First-principles data

According to RPBE+D3, an atomically thin sheet of orthorhombic MgSn3O4 (Amm2, No. 38) (1 layer) (remark: doubtful) has an E_vac − E_VBM of 5.2 eV.
According to LDA, Y2Ge2Te5 (P-3m1) has a computed widest gap in the density of states around E_F of 0.907 eV and a computed E_LUMO − E_HOMO of 0.907 eV.
According to HSE06@PBE, a neutral Te-site vacancy (V_Te) (next to 3 Bi and 3 Ge) in a sheet of GeBiSbTe4 (28-atom cell) (remark: doubtful) has a CBM depth below vacuum of 4.3 eV.
According to LDA, 2H-aluminum phosphide(11-20) (9.7 Å film) has an E_vac − E_VBM of 6.0 eV.
Experimentally, HfN (Fm-3m) has a volume of 11.53 Å³/atom (diffraction). At the PBEsol level, HfN (P63/mmc) shows an atomic volume of 11 Å^3/atom.
According to HSE06@PBE, trigonal K2NaCl3(11-20) (P-3m1, No. 164) (6.5 Å film) has a CBM depth below vacuum of 1.4 eV.
According to PBEsol, rhombohedral AuAgI2(11-20) (R3m, No. 160) (9.1 Å film) (remark: doubtful: the cells may differ in a second way, such as a distortion that only some of them made, so their differences needn't come from the stated change) has a CBM depth below vacuum of 3.8 eV.
According to PBE, N replacing O (N_O) (site 3 of 4) in monoclinic Ca3ZnCu2O6 (P2/m, No. 10) (4.17% N) has a unit-cell parameter a of 5.055 Å, a lattice constant b of 3.905 Å, a lattice parameter c of 7.522 Å, a ⟨d_NN⟩ (dopant site, 2-fold coordination) of 1.903 Å and a volume change per atom of 0.210 %.